Simulation summary

MACE-MPA-0 (machine-learned potential) run on In2AlP2As (P3m1) (remark: without LO-TO splitting) finished: highest-frequency Γ mode without LO–TO splitting = 411 cm^-1
r2SCAN+D4 run on SiC (P3m1), -0.75% biaxial strain in the (0001) plane finished: V/N = 11 Å³/atom [expt.: unstrained SiC (R3m): volume = 10.36 Å³/atom (diffraction)]
GFN1-xTB (tight binding) run on GeSiC2 (R3m) finished: theoretical bandgap = 0.7 eV
DFT (PBEsol) run on ScCu2Al (Fm-3m) (remark: without LO-TO splitting) finished: highest-frequency Γ mode without LO–TO splitting = 287 cm^-1
PBE0@PBE run on InAlN2 (R-3m) finished: theoretical minimum direct energy gap = 4.171 eV [expt.: Al0.5In0.5N (alloy, wurtzite, P63mc): optical gap = 2.56 eV (film, sputtered on sapphire, degenerate n-type 10^20-10^21 cm-3, Burstein-Moss shifted)]
PET-OMAD-S (machine-learned potential) run on Zr2Ni (I4/mcm), under 1.5 GPa finished: V/N = 17 Å³/atom [expt.: Zr2Ni (I4/mcm) at ambient pressure: volume = 18.32 Å³/atom (diffraction)]
DFT-LDA run on half-Heusler TiNiGe finished: electron effective mass m* = 0.87 m_e
DFT-LDA run on VNbCN (R3m) finished: electronic DOS in a window of about ±0.2 eV centered on the Fermi energy = 0.422 states/eV per atom, ⟨vF⟩ = 4.682 10⁵ m/s
PET-OMAD-S (machine-learned potential) run on β-NaN3, +3% [0001] uniaxial strain finished: V/N = 15 Å³/atom
DFT (r2SCAN) run on HfMoC (P3m1) finished: bulk elastic modulus = 223 GPa
DFT-LDA run on cubic Cs2AgSbCl6, under 2 GPa finished: hole eff. mass (directional harmonic avg.) = 0.353 m_e
DFT (PBE) run on ZnO (F-43m), at 6 GPa (remark: without LO-TO splitting) finished: highest-frequency Γ mode without LO–TO splitting = 394 cm^-1 [expt.: ZnO (P63mc): highest zone-centre phonon = 552 cm⁻¹ (the silent B1 mode, at 10 K, by inelastic neutron scattering, on a single crystal)]
PET-OMAD-S (machine-learned potential) run on chalcopyrite CuGaSe2 finished: V/N = 21 Å³/atom [expt.: volume = 21.76 Å³/atom (293 K, diffraction)]
MACE-MPA-0 (machine-learned potential) run on NiCu2In (F-43m) finished: arithmetic mean of the Voigt and Reuss shear moduli = 25.29 GPa, isotropic Young's modulus in the Voigt–Reuss–Hill (VRH) scheme = 71.10 GPa, elastic tensor component C11 = 128.8 GPa, elastic tensor component C12 = 124.2 GPa, elastic tensor component C44 = 73.62 GPa, VRH Poisson's ratio = 0.406
DFT (PBEsol) run on Cs2ZrCl6 (Fm-3m) finished: theoretical bandgap = 3.6 eV [expt.: Cs2ZrCl6 (Fm-3m): optical gap = 4.77 eV (nanostructure, UV-visible absorption onset)]
DFT (PBE) run on Zn2TeSe (P-4m2) finished: V/N = 26 Å³/atom